First-principles data

Q: What does SCAN give for MnFePt6 (space group P4/mmm, No. 123)?
A: The average DOS within approximately ±0.2 eV of the Fermi level is 0.620 states/eV per atom, the near-E_F spin polarization is 12.44 % and the largest on-site spin moment is 4.052 μ_B.

Q: What does PET-OMat-S (machine-learned potential) give for CoGe (space group P6_3/mmc, No. 194)?
A: The isotropic shear modulus μ (Hill approximation) is 52.95 GPa, the E_Hill is 142.5 GPa and the energy per atom referenced to the P213 structure is 42.65 meV atom⁻¹.

Q: What does DFT (PBE) give for MgCdS2 (space group P3m1, No. 156) (+1% uniaxial strain along [1-100], other dimensions held)?
A: The mean NN distance is 2.501 Å, the minimum distance from Cd to its nearest neighbors is 2.557 Å and the longest center-to-vertex distance in the Cd coordination polyhedron is 2.576 Å.

Experiment gives ZrS (P4/nmm) a volume of 19.88 Å³/atom (diffraction).
Task: estimate the DFT (PBE) result for rocksalt ZrS.
Answer: V/N 17.9 Å³ per atom

Q: What does PBE+D3(BJ) give for Hf3V2Se10 (space group P-3m1) (-1.5% biaxial strain in the (0001) plane) (remark: doubtful)?
A: The net magnetic moment μ is 0.14 μ_B/atom.

Q: What does PET-OMAD-S (machine-learned potential) give for ZrSi2CGe2 (space group Cm, No. 8)?
A: The isotropic shear modulus μ (Hill approximation) is 26.26 GPa, the E_Hill is 72.44 GPa, the Poisson's ratio (Voigt–Reuss–Hill average) is 0.379, the longitudinal wave speed c_L in a polycrystal is 5.330 km/s, the transverse sound velocity v_t of the polycrystalline aggregate is 2.349 km/s and the Debye temperature from elastic constants is 302.8 K.

Task: estimate the optB88-vdW result for HgAl2Te4 (space group I-4) (at 2 GPa).
Answer: m_h* (harmonic average over directions) 0.258 m0

In the lab, SbO2 (cervantite, Pna21) shows a density of 6.59 g/cm³.
Task: estimate the DFT (r2SCAN) result for SbO2 (space group P4_2/mnm, No. 136).
Answer: ρ 6.311 g cm⁻³, mean NN distance 2.126 Å, cell parameter a 4.917 Å, lattice parameter c 3.347 Å and min. NN distance for Sb 2.126 Å

Q: What does DFT-LDA give for In2Al2S3Se (space group Pm, No. 6) (+1.5% biaxial strain in the (010) plane, other dimensions held)?
A: The m_h* (harmonic average over directions) is 0.582 m0.

Q: What does DFT-LDA give for a sheet of SnS2 (+1.5% biaxial strain in its plane)?
A: The m_h* (harmonic average over directions) is 0.448 m0, the strain-induced change in total energy is 4.405 meV atom⁻¹ and the mean in-plane 2D stress (positive = tensile) is 1.358 N/m.

Q: What does LDA (VWN) give for Hf5NbC2N4 (space group P-3m1, No. 164)?
A: The average DOS within approximately ±0.4 eV of the Fermi level is 0.292 states/eV per atom.

Q: What does DFT (r2SCAN) give for Pt4GeV (space group P-6m2, No. 187)?
A: The near-E_F spin polarization is 49.48 % and the largest on-site spin moment is 1.637 μ_B.

Task: estimate the rev-vdW-DF2 result for TaPtTe4 (space group P2/m).
Answer: V/N 28.5 Å³ per atom

Task: estimate the optB88-vdW result for MoW3 (space group Fm-3m, No. 225) (+2% biaxial strain in the (001) plane, other dimensions held) (remark: doubtful: the k-mesh, or the interpolation on it, may be too coarse).
Answer: average DOS within approximately ±0.2 eV of the Fermi level 0.531 states/eV per atom and average electron speed at the Fermi level 4.969 10⁵ m/s

As measured, NiTe2V2O10 (P-1) has a volume of 11.92 Å³/atom (293 K, diffraction).
Q: What does PBE+U give for NiTe2V2O10 (space group P-1, No. 2)?
A: The V/N is 12.3 Å³ per atom.

Q: What does PET-OMAD-S (machine-learned potential) give for WSiC2 (space group Pm, No. 6)?
A: The formation energy from the elements is 0.32 eV per atom.